Te2O5 (ditellurium pentoxide) in P21 by Boltzmann equation in the hybrid HSE06 → relative coherence contribution to the lattice thermal conductivity at room temperature (BTE, HSE06) 3.38 %, κL anisotropy (max/min) at room temperature from the HSE06 phonon BTE 3.19, lattice thermal conductivity along the least conductive direction at room temperature (BTE, HSE06) 2.71 W m-1 K-1, average phonon linewidth-to-frequency ratio at room temperature from the Boltzmann transport equation with HSE06 1.50 %, directionally averaged HSE06 κL at room temperature 6.08 W m-1 K-1
Gd7Pt2Te2 in Imm2, temperature: 300, mass of: Pt, mass: 12.0 by Boltzmann equation in r2SCAN, with Pt's mass set to 12 (remark: without scattering by electrons or spins; metallic, and in good metals electrons carry most of the heat; the lattice part leaves out scattering by electrons, so may be too high) → b-axis lattice thermal conductivity at room temperature (BTE, r2SCAN) with the atomic mass of one element changed 1.21 W m-1 K-1, r²SCAN Boltzmann transport lattice thermal conductivity κ_lat along c at room temperature with an artificial mass for one element 1.18 W m-1 K-1
AlAsGa2Se3 in Cm by r2SCAN meta-GGA → lattice thermal conductivity along the a axis at room temperature from the Boltzmann transport equation with r2SCAN 7.97 W m-1 K-1, b-axis lattice thermal conductivity at room temperature from the Boltzmann transport equation with r2SCAN 15.04 W m-1 K-1, κph ∥ c (300 K, BTE, r2SCAN) 6.87 W m-1 K-1, phonon MFP at 50% of cumulative κL at room temperature from the Boltzmann transport equation with r2SCAN 80.8 nm, r2SCAN-BTE orientationally averaged lattice thermal conductivity at room temperature in the isotopically pure limit 10.29 W m-1 K-1, τ_4ph⁻¹/τ_tot⁻¹ for heat-carrying modes (r2SCAN-BTE, T = 300 K) 14.0 %
Nb2O6Sc in P21/c by r2SCAN meta-GGA (remark: the magnetic order is undecided) → max. atomic moment 0.31 Bohr magnetons, saturation magnetisation μ_0M_s 0.11 T, unsigned degree of spin polarisation at EF 73 %, E(lowest non-FM order) − E(FM) 0.0 meV per magnetic atom
orthorhombic zinc tin nitride in Pna21 by harmonic phonons in HSE06 (as a correction to r2SCAN's) → average phonon frequency (HSE06) 365.6 1/cm, harmonic ZPVE at the HSE06 level 68.0 meV per atom, HSE06 frequency of the lowest cell-doubling zone-boundary mode (imaginary modes shown as negative) 75 1/cm, HSE06 phonon cutoff frequency ω_max 715 1/cm
Li3V5O10 in P-1 by r2SCAN+U → max. atomic moment 1.48 Bohr magnetons, saturation magnetisation μ_0M_s 0.00 T, E(lowest non-FM order) − E(FM) -17 meV per magnetic atom
Hf3O8Sn in P1, temperature: 300, mass of: Sn, mass: 178.5 by Boltzmann equation in r2SCAN, with Sn's mass set to 178.5 → directionally averaged κL at room temperature from the r2SCAN phonon BTE with one element's mass altered 7.05 W m-1 K-1, lattice thermal conductivity along the most conductive direction at room temperature (BTE, r2SCAN, atomic mass of one element changed) 7.70 W m-1 K-1, minimum over directions of the lattice thermal conductivity κl at room temperature from r2SCAN Boltzmann transport with mass substitution on one element 6.07 W m-1 K-1, ratio of maximum to minimum directional lattice thermal conductivity at room temperature from the Boltzmann transport equation with r2SCAN and an altered atomic mass for one element 1.27, direction-averaged κL at room temperature without isotope scattering (r2SCAN phonon BTE, modified atomic mass for one element) 7.09 W m-1 K-1, average phonon linewidth-to-frequency ratio at room temperature from the r2SCAN Boltzmann transport equation with the mass of one element modified 1.70 %
Nd3Co2B2N3 in I4/mmm by r2SCAN meta-GGA → density 7.75 g/cm^3, energy above the convex hull of competing phases -6 meV per atom, density of states at the Fermi energy 0.23 per eV per atom
K2Cu2ThS4 in C2/m by r2SCAN+rVV10 → bulk elastic modulus 45 GPa
CuBe2GaTe4 in I-4, (102) surface by r2SCAN+rVV10 → surface formation energy 0.6 J/m^2
SrPd2Ge2 in I4/mmm by r2SCAN with the coupling to phonons → electronic specific heat coefficient γ calculated with r2SCAN 11.08 mJ/(mol K²)
B2Fe3 in P4/mbm by r2SCAN meta-GGA → total magnetic moment per atom 1.4 μB/atom
hexagonal close-packed nickel (20-21) surface by r2SCAN meta-GGA → work function 4.8 eV; vs lab value: Ni (fcc, Fm-3m): work function 5.15 eV
AsCs2HgI6 in Fm-3m by r2SCAN+rVV10 → density 5.23 g/cm^3, energy above the convex hull of competing phases 51 meV per atom, cohesive energy 2.25 eV/atom, density of states at the Fermi energy 0.19 per eV per atom
Ba2O6SbSc in Fm-3m by HSE06 hybrid DFT → calculated energy band gap 5.3 eV; vs lab value: band gap 4.2 eV (powder, diffuse reflectance)
Mg2Sn9O13 in C2/m by r2SCAN meta-GGA → shear modulus 39 GPa, tensile modulus 95 GPa
Ba4Bi3O11 in Amm2 by r2SCAN meta-GGA → total magnetic moment per atom 0.0 μB/atom
Li7Mg2 in P-3m1, spin-orbit: if heavy by phonons alone in r2SCAN, at 300 K → phonon-limited electrical resistivity at room temperature 13.49 μΩ cm, conduction-electron mean free path at room temperature calculated with r2SCAN plus any correction for spin-orbit interaction 9.1 nm
As2Rb2Si in Ibam by AMSET without the carriers' screening of phonons (r2SCAN's bands fitted to HSE06's, with spin-orbit coupling) → μh (AMSET, 600 K) 3 cm² V⁻¹ s⁻¹, (S²σ)_max for hole doping (AMSET, T = 600 K) 3.2 μW/(cm K²), Seebeck coefficient calculated with AMSET at 600 K and a hole concentration of 10¹⁹ cm⁻³ 420 μV/K, peak p-type ZT at 600 K with an assumed lattice thermal conductivity 0.15, hole mobility μh at 600 K along the second-highest-mobility axis (AMSET) 1 cm² V⁻¹ s⁻¹, inverse hole lifetime due to polar phonons in the impurity-free crystal at 600 K 478.0 per ps
AlPSi in R3m by Boltzmann equation in r2SCAN → off-diagonal fraction κOD/κL at room temperature (BTE, r2SCAN) 0.00 %, r2SCAN Boltzmann-transport lattice thermal conductivity anisotropy (highest/lowest direction) at room temperature 1.31, r2SCAN BTE phonon thermal conductivity κph in the direction of poorest heat conduction at room temperature 68.84 W m-1 K-1, mean ratio of phonon line width to phonon frequency at room temperature (DFT-BTE, r2SCAN) 0.30 %, r2SCAN BTE lattice thermal conductivity at room temperature, averaged over x, y and z 82.89 W m-1 K-1, r2SCAN orientationally averaged lattice thermal conductivity κ_lat for 20 nm grains at room temperature 12.0 W m-1 K-1
Cl5NY4 in C2/m by vdW-DF3-opt2 → cell volume per atom 22 Å3/atom
KTe3V2 in P21/m by r2SCAN+rVV10 (remark: the magnetic order is undecided) → total magnetic moment per atom 0.8 μB/atom
MgSnO3 (magnesium metastannate) in Pnma by HSE06 hybrid DFT → calculated Eg (direct) 4.08 eV, density 5.81 g/cm^3, energy above the convex hull of competing phases 82 meV per atom
MoO6V3 in R3, start: r²SCAN+U by G0W0 from r2SCAN+U → Eg (G₀W₀ on r²SCAN+U) 1.17 eV, minimum spin-conserving direct band gap (G0W0 on r2SCAN+U) 1.21 eV, spin splitting of the conduction band minimum from G0W0 on top of r2SCAN+U 0.00 eV, valence band edge spin splitting (G0W0 on r2SCAN+U) 0.00 eV
BiAsO4 (bismuth arsenate) in P21/c by HSE06 hybrid DFT (remark: without LO-TO splitting) → highest phonon wavenumber at q = 0 (without LO–TO splitting) 867 1/cm
GdO4Pd2 (112) surface in I41/a by r2SCAN meta-GGA → surface formation energy 1.6 J/m^2
Ca2Ni3Si5 in Ibam by r2SCAN meta-GGA → calculated energy band gap 0.0 eV
Cs2Rb2O in Pbam, (010) surface by r2SCAN+rVV10 → work function 2.1 eV
Ag2BeSiTe4 in I-4 by r2SCANh → cell volume per atom 28 Å3/atom
perovskite GaO3Y by r2SCAN meta-GGA → cell volume per atom 11 Å3/atom
Sr3Al2Si2 in Immm by r2SCAN meta-GGA → cell volume per atom 28 Å3/atom; vs lab value: volume 26.64 Å³/atom (diffraction)
Li11Sb5Ti in Cm by r2SCAN meta-GGA → maximum thickness-mode coupling k_t² for longitudinal bulk acoustic waves 0.8 %, maximum longitudinal piezoelectric strain coefficient 5.0 pC/N, largest e33 over all crystal orientations 0.29 C m⁻², maximum e31,f 0.23 C m⁻², largest g33 over all crystal orientations 32.9 mV m/N, maximum energy harvesting figure of merit e31,f²/ε 0.3 GPa